Simulation summary

| Formula | Space group | System | expt. | Theory | Remark | top zone-centre optical mode [1/cm] |
|---|---|---|---|---|---|---|
| cubic gallium mononitride | - | - | highest zone-centre phonon 552 cm⁻¹ | PBE+D3(BJ) | without LO-TO splitting | 573 |
| rhombohedral tetraaluminium tricarbide | - | +3% biaxial strain parallel to (0001) | unstrained Al4C3 (R-3m): highest zone-centre phonon 864.4 cm⁻¹ (powder, Raman) | DFT (PBEsol) | without LO-TO splitting | 863 |
| ZnIn2Se2Te2 | C2 | - | - | SevenNet-l3i5 (machine-learned potential) | without LO-TO splitting | 180 |
| GaAlSeS | P3m1 | +2.4% biaxial strain in the (0001) plane, other dimensions held | - | PBE+D3(BJ) | without LO-TO splitting | 460 |
| Y2Se3 (diyttrium triselenide) | R-3m | - | - | DFT-LDA | without LO-TO splitting | 229 |
| CdZnS2 | P3m1 | -1.2% uniaxial strain along [0001] | - | DFT (PBEsol) | without LO-TO splitting | 329 |
| 2H-tungsten(IV) selenide | - | P = 3 GPa | WSe2 (P63/mmc) at ambient pressure: highest zone-centre phonon 310 cm⁻¹ (resonant Raman scattering) | GFN1-xTB (tight binding) | without LO-TO splitting | 318 |
| Pb2Zn3S4Se | Imm2 | - | - | PET-OMat-S (machine-learned potential) | without LO-TO splitting | 289 |
| InGaSe2 | P63mc | - | - | PBE+D4 | without LO-TO splitting | 250 |
| Al2PSb | P-4m2 | -2.4% uniaxial strain along [100] | - | PET-OMat-S (machine-learned potential) | without LO-TO splitting | 385 |
| ZrPtGe2Si2 | C2 | - | - | MACE-MPA-0 (machine-learned potential) | without LO-TO splitting | 239 |
| YSc2N3 | I4/mmm | +2.4% biaxial strain parallel to (001) | - | PET-OMat-S (machine-learned potential) | without LO-TO splitting | 584 |
| NiAs-type aluminium arsenide | P63/mmc | - | AlAs (zinc blende, F-43m): highest zone-centre phonon 363 cm⁻¹ (Raman) | r2SCAN meta-GGA | without LO-TO splitting | 406 |
| Cd3SSeTe | P3m1 | +1.5% biaxial strain parallel to (0001) | - | DFT (PBEsol) | without LO-TO splitting | 264 |
| ScAlO3 (scandium orthoaluminate) | R3m | - | - | vdW-DF2 | without LO-TO splitting | 632 |
| InSbSe3 | - | 2D form | - | DFT (PBEsol) | without LO-TO splitting | 208 |
| TiSiC2 | P63mc | - | - | DFT (PBEsol) | without LO-TO splitting | 791 |
| PtS2 (platinum disulphide) | P-3m1 | +1.6% biaxial strain parallel to (0001) | PtS2 (P-3m1): highest zone-centre phonon 343 cm⁻¹ (film, Raman) | PBE+D3(BJ) | without LO-TO splitting | 327 |
| Mg5S3Te2 | R3m | - | - | r2SCAN meta-GGA | without LO-TO splitting | 396 |
| AgNa3O2 | R-3m | - | - | DFT (PBEsol) | without LO-TO splitting | 510 |
| HfTiS4 | P-3m1 | +2% biaxial strain parallel to (0001) | - | PBE+D3(BJ) | without LO-TO splitting | 339 |
| CdHgS2 | R3m | +0.5% uniaxial strain parallel to [11-20] | - | WC | without LO-TO splitting | 310 |
| NbTiAl10 | R-3 | - | - | PET-OMAD-S (machine-learned potential) | without LO-TO splitting | 360 |
| TiO2 (titanium(IV) oxide) | P6222 | with the lattice vectors of GeO2 | unstrained TiO2 (rutile, P42/mnm): highest zone-centre phonon 826 cm⁻¹ (single crystal, B2g mode) | DFT (PBE) | without LO-TO splitting | 1082 |